Simulation summary

Crystal & Space group & System & Theory & Remark & Result & expt. \\
\hline
Al$_3$GaSb$_2$Bi$_2$ & Fmm2, orthorhombic & - & CAM-B3LYP+SOC & - & lowest optical phonon at the zone centre (negative if imaginary) 66.04 cm⁻¹ & - \\
Ca3Al2GaSi2TaO14 & C2 & - & GGA-PBEsol & doubtful & hole mass (harmonic mean over directions) 3.160 m_e & - \\
CrB4 & Immm & +0.8% uniaxial strain along [100] & MVS & - & density of states within about 0.2 eV of the Fermi level 0.112 states/eV per atom & - \\
MgZnSn$_2$As$_4$ & Pc, monoclinic & - & PBEsol+D3(BJ) & - & volume 26.0 Å³ per atom & - \\
Ga$_5$P$_3$AsSb & R3m, rhombohedral & - & r²SCAN & - & lowest optical phonon at the zone centre (negative if imaginary) 42.75 cm⁻¹; mean lattice thermal conductivity at 300 K 22.55 W/(m K); lattice thermal conductivity across the c axis at 300 K 27.00 W/(m K); mean lattice thermal conductivity at 300 K with a single isotope of each element 23.17 W/(m K) & - \\
La$_2$GaNiO$_6$ & R$\bar{3}$, rhombohedral & - & PET-OMat-S (machine-learned potential) & without LO-TO splitting & top optical phonon 619 cm⁻¹ & - \\
Ta$_2$Pb & I4/mmm, tetragonal & -3.6% (110) biaxial strain & LDA & - & computed band gap 0.00 eV & - \\
BaZnOSe & P3m1 & - & GGA-PBEsol & doubtful & hole mass (harmonic mean over directions) 0.342 m_e & - \\
Ta$_2$AgF$_{12}$ & P$\bar{1}$, triclinic & - & r2SCAN+D3(BJ) & - & volume 14.3 Å³ per atom & volume 14.84 Å³/atom (diffraction) \\
LaNi$_2$In$_2$B & P4/mmm, tetragonal & - & HSE & - & energy of formation -0.31 eV per atom & - \\
ZnSn & Pm-3m & - & r²SCAN & - & volume 21.3 Å³ per atom & - \\
MnNi$_7$ & Fm$\bar{3}$m, cubic & - & TM & - & net moment 0.99 μB per atom & - \\